Formula  Space group  System  observed  Theory  Remark  Result
LaPt4Zn intermetallic  F-43m  -  -  PET-OMAD-S (machine-learned potential)  without LO-TO splitting  highest-frequency Γ mode without LO–TO splitting 232 cm-1
ZrSe2  Pbca  -  ZrSe2 (P-3m1): smallest direct gap 1.61 eV  evGW@r2SCAN  -  calculated smallest direct gap 1.368 eV
oxygen  Cmme  -  -  r2SCAN+D3(BJ)  without LO-TO splitting  highest-frequency Γ mode without LO–TO splitting 1608 cm-1
zinc-blende CdS  F-43m  -0.5% uniaxial strain along [001]  unstrained CdS (sphalerite, F-43m): band gap 2.42 eV (298 K)  LDA  -  calculated energy band gap 0.79 eV
HfRhPt intermetallic  Imm2  -  -  AM05  -  mean density of states in a window of roughly ±0.2 eV centred on E_F 0.917 states/eV per atom; Fermi-surface average of v_F 2.954 10⁵ m/s
Fr2AsOCl4F  I4mm  -  -  r2SCAN  doubtful: two programs disagree under PBEsol  unit-cell parameter a 7.022 Å; average distance from F to the nearest atom 1.811 Å
InGa2PSb2  Cm  -  -  r2SCAN-L  -  mean density of states in a window of roughly ±0.4 eV centred on E_F 0.083 states/eV per atom
VRu3  P63/mmc  -  -  PBEsol  -  formation energy per atom -0.11 eV/atom